Y2SiTe (I41/amd) was studied in r2SCAN+rVV10, where its volume equals 27 Å³/atom.

Rh8AlGa7F48 (No. 148) was studied in r2SCAN0, where its volume equals 11 Å³/atom.

Within r2SCAN+rVV10, BaSn2O4H2 (No. 11) is found to have a volume of 16 Å³/atom. Experiment gives BaSn2O4H2 (P21) a volume of 16.62 Å³/atom (diffraction).

Within GGA-PBEsol, Ag3CaBa (No. 63) is found to have a volume of 27 Å³/atom.